Calculated properties

formula  symmetry  case  experiment  method  remark  result
Ti4Al3Si  P4/mmm  -  -  r²SCAN  -  formation energy -0.47 eV per atom
GdIn7Se19S  P21  (100) surface  -  r²SCAN+rVV10  -  surface energy 0.28 J/m²
Al18AsN17  Pmc21  -  -  HSE  -  calculated band gap with spin-orbit coupling 3.34 eV
ThGe  Fm-3m, no. 225  -  volume 27.63 Å³/atom (diffraction)  GGA-PBEsol  -  volume 27.2 Å³ per atom
NaBaScWO6  F-43m  (311) surface  -  r²SCAN  perhaps lowered by a distortion  surface energy 1.29 J/m²
Ni5SnBi  Cmcm, no. 63  -  -  r²SCAN  the magnetic order is undecided  magnetic moment 0.17 μB per atom
calcium ferrite-type MgAl2O4 (001)  -  -  -  r²SCAN+rVV10  -  semilocal electron affinity 1.40 eV; semilocal ionisation energy 7.70 eV
CoNiBeSi  P4/nmm, no. 129  -  -  r²SCAN  -  largest atomic moment 0.71 μB; magnetisation 0.22 T; size of the spin polarisation at Fermi level 27 %; lead of parallel spins over the best other order 28 meV per magnetic atom
ThHfCN (10-14)  R3m, no. 160  -  -  r²SCAN  -  surface energy 1.26 J/m²
AlGeTe  P3m1, no. 156  -  -  r²SCAN+rVV10  -  volume 28.1 Å³ per atom
Pd6HgAl  Fm-3m, no. 225  -  -  r²SCAN  -  density 11.69 g/cm³; energy above competing phases 69 meV/atom; cohesive energy 3.93 eV/atom; states at Fermi level 0.77 per eV per atom
Mg2OS  Pmmn  -  -  derived from r²SCAN, and from the RPA on the lowest face (on RPBE's orbitals, with r²SCAN's relaxation)  -  Griffith toughness by the RPA 0.48 MPa √m
BeIn2SiS4  P2/c, no. 13  -  -  r²SCAN  -  density 3.44 g/cm³; energy above competing phases 130 meV/atom; cohesive energy 3.81 eV/atom
NaSc5N5  P4/mmm, no. 123  -  -  r²SCAN, for its lowest face  -  surface energy 0.19 J/m²; work function 3.14 eV
BiP5  R3  -  -  r²SCAN  -  formation energy 0.05 eV per atom
Ni2Pt7  Immm  (110) surface  -  r²SCAN  -  surface energy 1.68 J/m²
LaScW3O12  P-1, no. 2  no spin  -  r²SCAN  -  formation energy -2.79 eV per atom
MgIrZn  Imma, no. 74  neutral Mg vacancy defect (Vac(Mg)), Mg-rich  -  r²SCAN  -  formation energy 2.37 eV
Mg8ZnN6  P63/mcm  -  -  r²SCAN  -  volume 12.4 Å³ per atom
Sc2BO2  R-3m, no. 166  -  -  r²SCAN  -  magnetic moment 0.00 μB per atom
Ti8Al2Pb3N4 (001)  Pm, no. 6  -  -  r²SCAN  -  surface energy 0.03 J/m²
W3Ge  P4/nmm, no. 129  -  -  r²SCAN  -  density 16.70 g/cm³; energy above competing phases 54 meV/atom; cohesive energy 6.90 eV/atom; states at Fermi level 0.20 per eV per atom
Hf12O23  Cm, no. 8  -  -  r²SCAN  -  electronic permittivity by r2SCAN 4.19
Mg10Sb2Te7 (100)  Imm2, no. 44  -  -  r²SCAN+rVV10  -  surface energy 0.48 J/m²